Calculated properties

According to hybrid DFT (HSE06), BeK4AsP in R3m, #160 has a calculated energy band gap of 1.65 eV. At the hybrid DFT (HSE06) level, WTi2S2Se2Te2 in P3m1 (on the lattice of WMo2S2Se2Te2) shows a calculated energy band gap of 0.00 eV. At the DFT (PBEsol) level, BiCdCsBr6 in P-31c, #163 shows a calculated energy band gap of 3.52 eV. In the lab, unstrained SnCaO3 (R-3) shows a band gap of 4.4 eV (powder, optical absorption). At the hybrid DFT (HSE06) level, ilmenite-type SnCaO3 ((0001)-plane biaxial strain: -4.5%) shows a calculated energy band gap of 5.31 eV. According to GW (G₀W₀@r2SCAN), AgCsC2 in P4_2/mmc, #131 has a calculated energy band gap of 4.23 eV. At the DFT (r2SCAN) level, W5Ta4Cu in P4/mmm, #123 shows a calculated energy band gap of 0.00 eV. As measured, Ni3Si (Pm-3m) has a band gap of 0 eV (metallic, no gap). According to rev-vdW-DF2, beta1-Ni3Si has a calculated energy band gap of 0.00 eV. According to hybrid DFT (HSE06), Cd4SnTe5 in R3m, #160 has a calculated energy band gap of 1.31 eV. According to OFR2, GaTa2Se2 in R-3m, #166 ((0001)-plane biaxial strain: +0.75%) has a calculated energy band gap of 0.00 eV. At the DFT (PBEsol) level, ZnCs2Si in Cmcm, #63 ((001)-plane biaxial strain: -1%) shows a calculated energy band gap of 0.53 eV. At the hybrid DFT (HSE06) level, ZnPr2Si in P4/mmm, #123 shows a calculated energy band gap of 0.00 eV. At the DFT (PBEsol) level, Ni7PdPtMn3 in Pmmm, #47 (at a pressure of 3 GPa) shows a calculated energy band gap of 0.00 eV.